* RbKNaBi (space group P63mc): PET-MAD-S 1.6 (machine-learned potential) modulus of rigidity (Hill average) 8.99 GPa, isotropic Young's modulus in the Voigt–Reuss–Hill (VRH) scheme 20.34 GPa, elastic constant C11 26.99 GPa, elastic constant C12 6.53 GPa, elastic constant C13 1.57 GPa, elastic constant C33 14.63 GPa
* Mn4GaSn (space group Cmmm): GGA-PBEsol V/N 12 A^3/atom
* thiourea (CH4N2S) phase VI: rVV10 hole conductivity effective mass (directional harmonic mean) 2.185 m_0
* CdAuF5 (space group P-1), -2.25% biaxial strain in the (001) plane, other dimensions held: GW (G0W0@HSE06) computed energy gap 6.7 eV
* KCrSe2 (space group R-3m): HSE06 magnetization M 0.8 μB/atom; vs expt.: saturation moment per atom = 0.6825 μB (in a saturating field, 2 K, vibrating-sample magnetometry)
* Li6PO5I (space group F-43m), +3% biaxial strain in the (001) plane, other dimensions held: MACE-MPA-0 (machine-learned potential) E(ε) − E(0) 8.691 meV atom⁻¹, mean biaxial stress (tension positive) 3.582 GPa
* TiC (space group P-6m2): r²SCAN near-Fermi-level density of states (DOS, window half-width ≈ 0.2 eV) 0.167 states/eV per atom
* RbLiZnTe2 (space group I-4m2): DD-RSH-CAM computed energy gap 2.9 eV